Computed values

When RuB$_2$ (ruthenium diboride) [#59] (-2.4% axial strain along [100] at fixed cross-section) is calculated with PBEsol (remark: without LO-TO splitting), the ω$_{max}$(Γ) is 870 cm⁻¹. When In [Im-3m] is calculated with LDA, the mean density of states in a window of roughly ±0.2 eV centred on E$_F$ is 0.436 states/eV per atom, the Fermi velocity averaged over the Fermi surface is 15.66 10⁵ m/s, the elastic constant C$_{11}$ is 49.47 GPa, the elastic constant C$_{12}$ is 52.24 GPa and the elastic constant C$_{44}$ is 11.13 GPa. We ran BLYP on ScAlO$_3$ (scandium aluminate) [#9] and found that its E$_{form}$ is -3.45 eV/atom. When PtCu2 [I4/mmm] is calculated with MACE-MPA-0 (machine-learned potential) (remark: doubtful: it relaxed to a cell whose proportions differ from the given one's by over 8%), the V/N is 13.4 Å3/atom. Experimentally, Si (Fd-3m) has a shear modulus of 66.6 GPa (isotropic aggregate from single-crystal elastic data), a Young's modulus of 162 GPa, a Poisson's ratio of 0.28 (diamond cubic, 300 K, (100) orientation) and a Knoop hardness of 11.28 GPa (cubic, 298 K). We ran PBE on c-silicon and found that its Voigt–Reuss–Hill shear modulus is 62.12 GPa, its Young's modulus (Voigt–Reuss–Hill average) is 151.1 GPa, its total-energy difference E − E_C2/m is -69.25 meV/atom, its isotropic Poisson ratio (VRH) is 0.216 and its H$_V$ (empirical estimate) is 9.380 GPa. We ran PBE on CdHgSe2 [C2] and found that its V/N is 27.0 Å3/atom. As measured, In0.5Ga0.5N (alloy, wurtzite, P63mc) has a band gap of 1.75 eV (film, 295 K, optical absorption). When InGaN2 [R3m] is calculated with HSE06, the computed energy band gap is 1.03 eV. In experiments on LiPd (Pm-3m), the volume is 13.31 Å³/atom (diffraction). We ran WC on CsCl-type LiPd and found that its V/N is 12.8 Å3/atom. When unstrained SnS2 (P-3m1) is measured, the band gap is 2.34 eV (indirect absorption edge at 5-300 K). When berndtite (tin disulfide) [#164] (biaxially strained by +1.2% in the (0001) plane) is calculated with GW (G₀W₀@PBE), the computed energy band gap is 1.90 eV. When PbGeO$_2$ [#99] is calculated with rev-vdW-DF2, the crystallographic density D$_x$ is 7.841 g/cc, the avg. NN distance r$_{NN}$ is 2.150 Å, the unit cell dimension a is 3.782 Å, the c-axis lattice parameter is 4.616 Å and the average distance from the Pb site to its 4 nearest neighbors is 2.348 Å. When ScBN$_2$ [#156] is calculated with HSE06, the computed min. direct gap is 3.333 eV. When Sr$_6$CN$_2$Te [#123] is calculated with PET-OMAD-S (machine-learned potential), the minimum optical phonon frequency ω$_{min}$ at the Γ point (imaginary modes negative) is -154.1 cm⁻¹.